Formula; Space group; Case; Theory; Remark; Result; measured
hexagonal TiSiC2; P63mc, No. 186; -; PET-OMAD-S (machine-learned potential); without LO-TO splitting; highest zone-center phonon frequency 784 cm-1; -
trigonal Be2SbI; P3m1, No. 156; -; PBE+D3(BJ); -; "density 4.599 g/cm³; mean distance to the nearest neighbour 2.408 Å; lattice constant a 4.039 Å; lattice constant c 6.817 Å; mean distance from the Sb site to its 4 nearest neighbours 2.348 Å"; -
trigonal Ge5Si3; P3m1, No. 156; -; DFT (PBE); -; volume 22.5 Å³/atom; -
monoclinic aluminium niobate; C2/m, No. 12; -2.4% [100] uniaxial strain; revPBE; -; calculated smallest direct gap 3.651 eV; -
rhombohedral AlLuSc2O6; R3, No. 146; -; r2SCAN meta-GGA; doubtful; mean electron effective mass 3.64 m_e; -
Ga2PAs; Cm; -; HSE06@PBE; -; calculated smallest direct gap 1.900 eV; GaP0.5As0.5 (alloy, F-43m): smallest direct gap 2.04 eV (polycrystal, 1e+17 carriers per cm³, 300 K, electroreflectance)
rhombohedral ReSTe; R3m, No. 160; (0001) biaxial strain, ε = +1%; r²SCAN+rVV10; -; "density of states within about 0.2 eV of the Fermi level 0.787 states/eV per atom; mean Fermi velocity 2.919 10⁵ m/s"; -
MgCd2ZnS4; P3m1; -; DFT (PBEsol); -; "density 4.031 g/cm³; mean distance to the nearest neighbour 2.421 Å; lattice constant a 4.003 Å; lattice constant c 13.14 Å; mean distance from the S site to its 4 nearest neighbours 2.458 Å"; -
Ta2WSi6; C222; -; MACE-MPA-0 (machine-learned potential); -; volume 14.1 Å³/atom; -
tetragonal TiPdGe; P4/nmm, No. 129; -; SevenNet-l3i5 (machine-learned potential); -; lowest optical phonon at the zone centre (negative if imaginary) 60.04 cm⁻¹; -
rhombohedral InAlGa2O6; R3, No. 146; -; DFT (PBEsol); -; calculated band gap 2.57 eV; -
monoclinic barium selenite (BaSeO3); P21/m, No. 11; -; DFT (PBEsol); -; calculated band gap 3.72 eV; -
Hf3Zr3N4O6; Cm; +3% uniaxial strain along [010]; DFT (PBE); doubtful; hole mass (harmonic mean over directions) 3.166 m_e; -
monoclinic Ni2IrCoSi4; Pm, No. 6; -; SevenNet-l3i5 (machine-learned potential); -; "shear modulus (Hill average) 44.74 GPa; Young's modulus (Hill average) 124.0 GPa; Poisson's ratio (Hill average) 0.386; longitudinal speed of sound in a polycrystal 5.548 km/s; transverse speed of sound in a polycrystal 2.390 km/s; elastic Debye temperature 344.2 K"; -
Al4Te2SeS; -; sheet; HSE06@PBE; -; calculated band gap 2.05 eV; -
Ga7P5As2; R3m; -; SevenNet-0 (machine-learned potential); -; formation energy -0.40 eV/atom; -
trigonal TiCe2O6; P-3m1, No. 164; -; DFT (PBEsol); -; "density 6.619 g/cm³; mean distance to the nearest neighbour 2.160 Å; lattice constant a 3.757 Å; lattice constant c 8.701 Å; mean distance from the Ti site to its 8 nearest neighbours 2.153 Å"; -
fcc gold; -; -; LAK; -; "mean Fermi velocity 14.31 10⁵ m/s; shear modulus (Hill average) 12.14 GPa; Young's modulus (Hill average) 35.00 GPa; elastic constant C11 110.3 GPa; elastic constant C12 95.23 GPa; elastic constant C44 16.66 GPa"; shear modulus 28 GPa (hard), Young's modulus 80 GPa (fcc, 298 K), C11 186 GPa (fcc), C12 157 GPa (fcc, single crystal, 298 K), C44 42.4 GPa (fcc, single crystal, 300 K)
Zr2CN; R-3m; -; SCAN; doubtful: it includes the strain energy of another functional's geometry; formation energy -1.58 eV/atom; -
hexagonal AuNiNdSi3; P-6m2, No. 187; -; DFT (PBE); -; "density of states within about 0.2 eV of the Fermi level 0.974 states/eV per atom; spin polarisation near the Fermi level 55.54 %; largest spin moment on one atom 3.116 μB"; -
cubic MoLaSrRbO6; F-43m, No. 216; -; SCAN; -; mean electron effective mass 0.76 m_e; -
rhombohedral lanthanum rhodium oxide (LaRhO3); R-3c, No. 167; constrained to the LaCoO3 lattice; HSEsol; -; calculated band gap 2.18 eV; unstrained LaRhO3 (perovskite, Pnma): band gap 1.6 eV (approximate value)
tetragonal Hg2SeS; P-4m2, No. 115; (100) biaxial strain, ε = -2.4%; DFT (PBE); -; "energy relative to the unstrained cell 7.557 meV/atom; mean in-plane stress, positive in tension -1.743 GPa"; -
Ag6ZnSi; Pmm2; +2.25% biaxial strain in the (001) plane; PET-OMat-S (machine-learned potential); -; volume 17.4 Å³/atom; -
cubic TiHfBaEuO6; F-43m, No. 216; -; CHGNet 0.3.0+D3(BJ) (machine-learned potential); -; volume 13.3 Å³/atom; -
HfSeTe; -; sheet; HSE06 hybrid DFT; -; ionization energy 4.79 eV; -
orthorhombic MnCoAs2; Pmn21, No. 31; at p = 16 GPa; LAK; doubtful; net magnetic moment 0.31 μB/atom; -
delafossite AlAuO2; R-3m, No. 166; -; DFT (PBE); -; volume 11.3 Å³/atom; -
monoclinic Ge4SSe2Te; Pm, No. 6; (001) biaxial strain, ε = -1%; HSE06@PBE; -; calculated band gap 0.75 eV; -
orthorhombic HfPbO2S; Pmm2, No. 25; at p = 12 GPa; DFT (PBE); -; volume 16.2 Å³/atom; -
fcc elemental silver; -; -; PET-OMat-S (machine-learned potential); -; volume 17.9 Å³/atom; volume 17.05 Å³/atom (293 K, diffraction)
monoclinic SnIn; C2/m, No. 12; -; revTPSS; -; formation energy -0.06 eV/atom; -